Computed values

Compound; Space group; System; Theory; Average volume per atom [Å3/atom]; expt.
intermetallic Fe₅Co₃; I4/mmm, tetragonal; -; MACE-MPA-0 (machine-learned potential); 11.7; -
indium scandium aluminum oxide In₂ScAlO₆; C2/m, monoclinic; -; DFT (PBEsol); 11.0; -
intermetallic Co₂NiSn; P4/mmm, tetragonal; -; optB86b-vdW; 12.7; -
C₈H₂₆Al₂N₄; P-1, triclinic; -1% biaxial strain in the (001) plane; r2SCAN+D3(BJ)-ATM; 8.2; -
AlInSi2Te6; P312; -; rev-vdW-DF2; 30.2; -
H₃Se₂; P1, triclinic; at 3 GPa; r2SCAN+D3(BJ); 14.0; -
intermetallic Mn₄Co₃Ni; I4/mmm, tetragonal; -; MACE-MPA-0 (machine-learned potential); 12.1; -
Cu₂PbSe₂Te; Imm2, orthorhombic; -; PET-MAD-S 1.6 (machine-learned potential); 26.0; -
alpha-diplatinum silicide; -; -; DFT (PBEsol); 15.4; volume = 15.49 Å³/atom (diffraction)
face-centered cubic metallic rhodium; -; -1% uniaxial strain along [110]; MEAM (force field); 13.6; unstrained Rh (Fm-3m): volume = 13.75 Å³/atom (diffraction)
TiAl2; I41/amd; -0.75% biaxial strain in the (001) plane; PET-OMAD-S (machine-learned potential); 15.4; unstrained TiAl2 (Cmmm): volume = 16.09 Å³/atom (diffraction)
TaTiNb4Ge4; P4/m; -; DFT (r2SCAN); 16.5; -